First-principles data

According to PBE+D3(BJ), In2B4Sb3P3 (Amm2) has a density of states within about 0.4 eV of the Fermi energy of 0.386 states/eV per atom. According to DFT (PBEsol), an isolated sheet of ordered In0.5Ga0.5S (uniaxial strain ε_xx = -0.5%, x ∥ shortest lattice vector) has an electron effective mass m* of 0.24 m_e. According to DFT (PBEsol), K5Ag3 (No. 156) (remark: doubtful: it includes the strain energy of another functional's geometry) has a heat of formation of 0.2 eV/atom. At the GFN1-xTB (tight binding) level, ordered W0.75Mo0.25S2 (No. 44) (+2% (010) biaxial strain) shows a theoretical VBM–CBM gap of 1.0 eV. Measurements on W0.75Mo0.25S2 (alloy, P63/mmc) find an optical gap of 1.9 eV (1 layer, reflectance contrast at room temperature).